Q: What does r2SCAN+rVV10 give for tetragonal ZnSnBi$_{2}$ intermetallic in I$\bar{4}$2d?
A: The average volume per atom is 34.1 Å3/atom.

Q: What does r2SCAN+rVV10 give for monoclinic InRhO$_{2}$(OH)$_{2}$ in Pm?
A: The average volume per atom is 9.0 Å3/atom.

Task: estimate the r2SCAN+rVV10 result for monoclinic bismuth tantalum sulfide (BiTa$_{2}$S$_{7}$) in P2$_{1}$/m.
Answer: average volume per atom 21.1 Å3/atom

Task: estimate the r2SCAN+U result for monoclinic sodium calcium nickel oxide (NaCa$_{6}$Ni$_{3}$O$_{12}$) in C2.
Answer: average volume per atom 11.4 Å3/atom

Q: What does DFT-r2SCAN give for Y2RuO5 in Pnma?
A: The average volume per atom is 13.6 Å3/atom.

Q: What does r2SCANh give for monoclinic Dy$_{3}$SbO$_{3}$ in C2/m?
A: The average volume per atom is 18.3 Å3/atom.

Q: What does DFT-r2SCAN give for monoclinic niobium ruthenium boride (Nb$_{5}$Ru$_{4}$B) in C2/m?
A: The average volume per atom is 15.3 Å3/atom.

Q: What does DFT-r2SCAN give for hexagonal Mn$_{2}$CN in P$\bar{6}$m2?
A: The average volume per atom is 8.5 Å3/atom.

Q: What does r2SCAN+rVV10 give for monoclinic P$_{12}$O$_{25}$ in P2$_{1}$/m?
A: The average volume per atom is 11.9 Å3/atom.

Q: What does DFT-r2SCAN give for monoclinic lanthanum molybdenum oxide (La$_{2}$MoO$_{6}$) in P2$_{1}$ (spin-paired calculation)?
A: The average volume per atom is 12.4 Å3/atom.
Experiment gives La2MoO6 (I-42m) a volume of 14.85 Å³/atom (diffraction).

Q: What does DFT-r2SCAN give for orthorhombic barium strontium yttrium sulfide (BaSrY$_{2}$S$_{5}$) in Pnma?
A: The average volume per atom is 27.9 Å3/atom.

Task: estimate the DFT-r2SCAN result for tetragonal zirconium niobium oxide (ZrNbO$_{4}$) in I4$_{1}$md.
Answer: average volume per atom 12.4 Å3/atom

Task: estimate the DFT-r2SCAN result for tetragonal copper gallium sulfide (CuGaS$_{2}$) in I4/mcm.
Answer: average volume per atom 17.7 Å3/atom
In experiments on CuGaS2 (I-42d), the volume is 18.75 Å³/atom (diffraction).

Task: estimate the r2SCANh result for hexagonal barium indium oxide (BaIn$_{2}$O$_{4}$) in P6$_{3}$/mmc.
Answer: average volume per atom 16.8 Å3/atom
Experimentally, BaIn2O4 (P21/c) has a volume of 14.68 Å³/atom (diffraction).

Task: estimate the DFT-r2SCAN result for tetragonal cobalt titanium nitride (Co$_{2}$Ti$_{3}$N$_{3}$) in I4/mmm.
Answer: average volume per atom 10.0 Å3/atom

Q: What does DFT-r2SCAN give for monoclinic strontium cobalt scandium nitride (Sr$_{2}$Co$_{2}$ScN$_{3}$) in P2/m?
A: The average volume per atom is 16.2 Å3/atom.

Task: estimate the DFT-r2SCAN result for BaHfTe2 in Cmcm.
Answer: average volume per atom 37.5 Å3/atom

Task: estimate the optB86b-vdW result for KCuTe in P63/mmc.
Answer: average volume per atom 28.2 Å3/atom
When it is measured, the volume is 28.57 Å³/atom (diffraction).

Q: What does DFT-r2SCAN give for triclinic Mn$_{2}$Fe$_{5}$ intermetallic in P$\bar{1}$?
A: The average volume per atom is 12.4 Å3/atom.

Task: estimate the DFT-r2SCAN result for orthorhombic ZrNbAl intermetallic in Pmmm (spin-paired calculation).
Answer: average volume per atom 18.8 Å3/atom

Q: What does r2SCAN+rVV10 give for monoclinic CrMnAsF in P2/m?
A: The average volume per atom is 14.7 Å3/atom.

Q: What does r2SCAN+rVV10 give for monoclinic Al$_{2}$Te$_{2}$S in Cc?
A: The average volume per atom is 29.1 Å3/atom.

Q: What does r2SCAN+rVV10 give for elpasolite Cs$_{2}$KEuF$_{6}$?
A: The average volume per atom is 21.1 Å3/atom.

Q: What does DFT-r2SCAN give for rhombohedral radium thorium molybdenum oxide (Ra$_{4}$ThMo$_{2}$O$_{12}$) in R$\bar{3}$m?
A: The average volume per atom is 15.9 Å3/atom.